DFT results

Task: estimate the PET-OMat-S (machine-learned potential) result for AlBN2 [R3m, rhombohedral] (uniaxial [0001] strain of +0.75%).
Answer: average lattice thermal conductivity at 300 K 32.75 W m⁻¹ K⁻¹, basal-plane (⊥ c) lattice thermal conductivity at T = 300 K 35.17 W m⁻¹ K⁻¹ and directionally averaged lattice thermal conductivity at 300 K without isotope scattering 33.23 W m⁻¹ K⁻¹

Task: estimate the DD-RSH-CAM result for CuLuSe2 [R-3m, rhombohedral].
Answer: calculated band gap Eg 3.23 eV

Q: What does r²SCAN give for Mn2SrAs2 [P-3m1, trigonal] (in the unit cell of SrMn2P2) (remark: doubtful: it relaxed to a cell whose proportions differ from the given one's by over 8%; without LO-TO splitting)?
A: The highest-frequency Γ mode without LO–TO splitting is 231 1/cm.

Task: estimate the LDA result for Mg2NBr [R-3m, rhombohedral].
Answer: Debye temperature (elastic) 506.8 K

Task: estimate the HSEsol result for SnSeTe [P-3m1] (on the lattice of TiSeTe).
Answer: calculated band gap Eg 0.00 eV

Q: What does RS-DDH give for RbCsSe [F-43m, cubic]?
A: The calculated band gap Eg is 3.49 eV.

Task: estimate the HSE06 result for AsRhF6 [R-3, rhombohedral].
Answer: calculated direct band gap 3.544 eV

Task: estimate the LDA result for Ru2MoNb3 [Cmmm, orthorhombic].
Answer: volume 15.5 Å³ per atom

Task: estimate the r²SCAN result for ordered CuAlSe0.5S0.5Te [C2, monoclinic] (uniaxial [010] strain of +3%).
Answer: lattice parameter a 12.55 angstrom, b 5.935 angstrom, c 5.704 angstrom, calculated density 4.790 g/cm³, mean nearest-neighbour distance 2.398 angstrom and shortest Te–neighbor distance in the first coordination shell 2.571 angstrom

Q: What does r²SCAN give for AlLa2Si [Amm2, orthorhombic]?
A: The resistivity ρ at 300 K is 85.6 micro-ohm cm.

Q: What does LDA give for ZrWSe4 [P2/m]?
A: The volume is 20.7 Å³ per atom.

Q: What does mBEEF give for WC-type NbN [P-6m2, hexagonal]?
A: The volume is 10.7 Å³ per atom.
Experimentally, NbN (P-6m2) has a volume of 10.44 Å³/atom (diffraction).

Task: estimate the HISS result for AgPtZr [I4mm, tetragonal].
Answer: calculated band gap Eg 0.00 eV

Q: What does HISS give for β-MoB [Cmcm] (remark: without LO-TO splitting)?
A: The highest-frequency Γ mode without LO–TO splitting is 719 1/cm.

Q: What does r²SCAN give for GaP [P-6m2, hexagonal]?
A: The calculated density is 4.795 g/cm³, the mean nearest-neighbour distance is 2.595 angstrom, the lattice parameter a is 3.599 angstrom, the c is 3.109 angstrom and the minimum pair distance r_min around Ga sites is 2.595 angstrom.
In the lab, GaP (zincblende, F-43m) shows a density of 4.13 g/cm³ (300 K).

Q: What does vdW-DF3-opt2 give for Mo3NbS2Se6 [P3m1, trigonal]?
A: The volume is 20.1 Å³ per atom.

Task: estimate the r²SCAN result for Hf2N2S [Immm, orthorhombic] (uniaxial [010] strain of -2.4%).
Answer: strain energy 7.570 meV atom⁻¹ and uniaxial stress (tension positive) -6.002 GPa

Task: estimate the PET-OMat-S (machine-learned potential) result for Hg2Mn5S6Se [Imm2, orthorhombic] (remark: not the ground state).
Answer: bulk modulus K 54 GPa

Q: What does PET-OMat-S (machine-learned potential) give for Al2Cs2P2S [C2/m, monoclinic]?
A: The bulk modulus K is 26 GPa.

Q: What does PBEsol on HSE06 bands with spin–orbit coupling give for RhZrAs [F-43m, cubic]?
A: The orientation-averaged electron mobility at 300 K is 136.7 cm2/V·s and the hole mobility at 300 K averaged over x, y and z is 227.5 cm2/V·s.

Q: What does PBEsol give for ZrY2O5 [Cmcm, orthorhombic]?
A: The ΔHf is -3.51 eV/atom.

Q: What does PBEsol give for D1a Ni4Mo (-3% isotropic strain within the (001) plane) (remark: without LO-TO splitting)?
A: The highest-frequency Γ mode without LO–TO splitting is 291 1/cm.

Task: estimate the r²SCAN result for Al2Ca2SrAs4 [C2/m, monoclinic].
Answer: ΔHf -1.09 eV/atom

Task: estimate the AM05+U result for Ti2S3 [Immm] (remark: doubtful: the cells may be in different spin or electronic states, so their differences needn't come from the stated change).
Answer: density of states within about 0.4 eV of the Fermi energy 0.527 states/eV per atom

Q: What does HSE06 give for VMoAl2N4 [P3m1, trigonal]?
A: The calculated band gap Eg is 0.00 eV.

Q: What does BLYP give for ordered InP0.5Sb0.5 [Cm, monoclinic] (remark: doubtful: it includes the strain energy of another functional's geometry)?
A: The ΔHf is -0.20 eV/atom.

Q: What does r2SCAN+D3(BJ) give for Bi2Li2O2SSe [P4mm, tetragonal] (remark: doubtful)?
A: The hole conductivity effective mass (directional harmonic mean) is 0.789 m₀.

Q: What does PBEsol+DMFT give for Fe5Al4Si [P4/mmm] (+3% biaxial strain in the (110) plane)?
A: The largest long-lived d-shell local moment in the paramagnetic state is 0.671 μB, the maximum equal-time d-shell moment is 1.757 μB and the quasiparticle mass enhancement is 1.709.

Task: estimate the PBEsol result for SnAgAu2 [Pm, monoclinic].
Answer: density of states within about 0.2 eV of the Fermi energy 0.323 states/eV per atom, Fermi-surface average of vF 8.973 10⁵ m/s, modulus of rigidity (Hill average) 11.84 GPa, E_Hill 34.20 GPa, isotropically averaged Drude plasma energy 6.720 eV and mean ρ0 × λ over crystal directions 11.82 10⁻¹⁶ Ω m²

Task: estimate the PBEsol result for AuTi3N [Pm-3m, cubic].
Answer: calculated band gap Eg 0.00 eV

Task: estimate the r²SCAN result for Co2Cr [P6_3/mmc, hexagonal].
Answer: stiffness matrix element C33 549.7 GPa, stiffness matrix element C44 115.6 GPa, Poisson's ratio from the Hill-averaged bulk and shear moduli 0.289, longitudinal acoustic velocity (polycrystalline average) 7.110 km s⁻¹, transverse acoustic velocity vT in polycrystalline form 3.872 km s⁻¹ and Debye temperature (elastic) 589.1 K

Task: estimate the SevenNet-l3i5 (machine-learned potential) result for GaCuMn [P6_3/mmc, hexagonal] (+2.4% isotropic strain within the (11-20) plane).
Answer: strain energy 5.250 meV atom⁻¹ and ⟨σ∥⟩ (tension positive) 2.352 GPa